First-principles data

As6 Be4 Ca3 Zn2 (space group P3̄m1, trigonal) by r2SCAN+rVV10 → volume per atom 18.6 Å³ per atom
Sr2MnFeO6 (space group P4/mmm) by DFT-r2SCAN → volume per atom 11.1 Å³ per atom
Er3Cu4Sn4 (space group Immm) by DFT-r2SCAN → volume per atom 20.1 Å³ per atom
Cu5Zn3S6 (space group Cm) by DFT-r2SCAN → volume per atom 17.2 Å³ per atom
La1 Pt2 Si2 (space group P4/nmm, tetragonal) by DFT-r2SCAN → volume per atom 18.3 Å³ per atom
C1 Ga7 Ni7 (space group P1̄, triclinic), treated as non-magnetic by DFT-r2SCAN → volume per atom 11.9 Å³ per atom
Na2 Se2 Sn1 (space group Pnma, orthorhombic) by DFT-r2SCAN → volume per atom 27.7 Å³ per atom
RbCdCl3 (space group Pnma) by DFT-r2SCAN → volume per atom 27.5 Å³ per atom [experiment: volume = 26.90 Å³/atom (diffraction)]
ThIrSi3 (space group I4mm) by DFT-r2SCAN → volume per atom 17.7 Å³ per atom
Al2 Ga2 S5 Se1 (space group Pmc2₁, orthorhombic) by optB86b-vdW → volume per atom 20.2 Å³ per atom
Bi4 Ca1 Th1 (space group Cmcm, orthorhombic) by r2SCAN+rVV10 → volume per atom 31.1 Å³ per atom
Cu4 Ho1 Pd1 (space group F4̄3m, cubic) by DFT-r2SCAN → volume per atom 14.2 Å³ per atom
Ga2 Ni1 Sm1 (space group Cmmm, orthorhombic) by DFT-r2SCAN → volume per atom 18.4 Å³ per atom
PaAl4 (space group I4/mmm) by BEEF-vdW → volume per atom 19.4 Å³ per atom
Cs1 Hg1 (space group R3̄m, rhombohedral) by r2SCAN+rVV10 → volume per atom 54.8 Å³ per atom
Pb3 Te4 (space group R3̄m, rhombohedral) by DFT-r2SCAN → volume per atom 34.6 Å³ per atom